Pb3MgSe4 (P4/mmm) by GGA-PBEsol (remark: doubtful: the gap is so narrow that the bands may be crossed or inverted) → calculated smallest direct gap 0.126 eV
orthorhombic Al2PAsO8 (Cmmm, #65) by HSE06 hybrid DFT → calculated smallest direct gap 4.135 eV
orthorhombic S (C2221, #20), -1.5% biaxial strain in the (001) plane by rMGGAC → calculated smallest direct gap 2.447 eV
monoclinic ordered In0.25Al0.5Ga0.25As0.25P0.75 (Pm, #6) by HSE06 hybrid DFT → calculated smallest direct gap 1.986 eV
trigonal ordered In0.5Al0.5P0.25As0.75 (P3m1, #156), +2.4% biaxial strain in the (10-10) plane, other dimensions held by DD-RSH-CAM → calculated smallest direct gap 1.152 eV
wurtzite AlAs (P63mc) by SCAN → calculated smallest direct gap 2.234 eV [experiment: AlAs (F-43m): smallest direct gap 2.9 eV (300 K)]
rhombohedral BaBiO3, +2.25% biaxial strain in the (11-20) plane, other dimensions held by HSE03 (remark: doubtful: the cells may differ in a second way, such as a distortion that only some of them made, so their differences needn't come from the stated change) → calculated smallest direct gap 1.539 eV
scheelite-type PbMoO4, at 6 GPa by HSE06 hybrid DFT → calculated smallest direct gap 3.475 eV
orthorhombic Ge2CN4 (Aea2, #41), on the lattice of Si2CN4 by HSE06 hybrid DFT → calculated smallest direct gap 5.424 eV
orthorhombic Ta3N5 (Cmcm, #63) by HSE03+SOC → calculated smallest direct gap 2.288 eV
AlBN2 (P-4m2) by TPSS → calculated smallest direct gap 3.075 eV
orthorhombic LaSbS2F2 (Pmn21, #31), +0.75% biaxial strain in the (001) plane by DD-r2SCANH → calculated smallest direct gap 2.983 eV
rhombohedral K2H6PbO6 (R-3, #148) by DFT-LDA → calculated smallest direct gap 2.317 eV
tetragonal ZnMoO4 (I41/a, #88) by GW (G0W0 from HSE06) → calculated smallest direct gap 3.783 eV [experiment: ZnMoO4 (P2/c): band gap 3.17 eV (powder, diffuse reflectance)]
Ga4PAs2Sb (I-4), -2% uniaxial strain along [110] by LC-ωPBE → calculated smallest direct gap 5.531 eV, energy relative to the unstrained cell 4.177 meV/atom, uniaxial stress, positive in tension -3.025 GPa
scheelite-type LuVO4 (I41/a, #88), +2.4% biaxial strain in the (110) plane, other dimensions held by HSE06 hybrid DFT → calculated smallest direct gap 4.095 eV [experiment: unstrained LuVO4 (I41/amd): band gap 3.87 eV (luminescence excitation spectra)]
tetragonal CsNbO3 (P4mm, #99) by evGW0@PBEsol → calculated smallest direct gap 3.927 eV
orthorhombic Al3PSb2 (Imm2, #44), +1.5% biaxial strain in the (001) plane by r2SCAN meta-GGA → calculated smallest direct gap 1.213 eV
Sr2LaNbO6 (Fm-3m) by GGA-PBEsol → calculated smallest direct gap 3.120 eV
Ba2SnS3 (P-3m1) by HSE06 hybrid DFT → calculated smallest direct gap 2.351 eV
tetragonal ZnIn2Se4 (P-42m, #111), -1% biaxial strain in the (001) plane by GW (G0W0 from r2SCAN) → calculated smallest direct gap 2.065 eV [experiment: unstrained ZnIn2Se4 (alloy, I-42m): smallest direct gap 1.82 eV]
hexagonal CsCdP (P-6m2, #187) by DFT-LDA → calculated smallest direct gap 0.590 eV
monoclinic Au2N2C2SO (Pm, #6) by PBEsol+D3(BJ) → calculated smallest direct gap 2.098 eV
trigonal ordered In0.25Ga0.75Te0.5S0.5 (P3m1, #156), +3.38% shear strain between [1-100] and [11-20] by HSE12s → calculated smallest direct gap 0.489 eV